First-principles data

According to GFN1-xTB (tight binding), ordered Ga0.8Al0.2P (Imm2, No. 44) (-1.5% equibiaxial strain in (010), other strain components zero) has an energy relative to the unstrained structure of 5.425 meV/atom and an average in-plane stress (tensile positive) of -2.690 GPa.

At the PET-OMat-S (machine-learned potential) level, TiNb (Cmmm) shows a B0 of 128 GPa.

At the rev-vdW-DF2 level, Mn2PBr (R3m, No. 160) shows a total magnetic moment per atom of 0.49 Bohr magnetons per atom.

At the rev-vdW-DF2 level, WNbSe3Te (P3m1, No. 156) (+1% equibiaxial strain in (0001)) shows a V/N of 22.7 Å^3/atom.

At the WC level, Mg5ZnS6 (C2/m, No. 12) ([100] axis strained uniaxially by +1%) shows a V/N of 17.6 Å^3/atom.

At the PBE+D3 level, ordered Al0.5In0.5Sb (P-4m2, No. 115) shows a calculated VBM–CBM gap of 0.44 eV.

At the PBE level, rocksalt SnSe shows a V/N of 28.2 Å^3/atom. Measurements on it find a volume of 27.27 Å³/atom (diffraction).

According to PBE, GaBAsSb (R3m) has an elastic tensor component C13 of 27.76 GPa, an elastic tensor component C33 of 175.4 GPa, an elastic tensor component C44 of 46.61 GPa, a VRH Poisson's ratio of 0.202, a Vickers hardness HV from an empirical formula of 8.336 GPa and a longitudinal wave speed cL in a polycrystal of 5.201 km s⁻¹.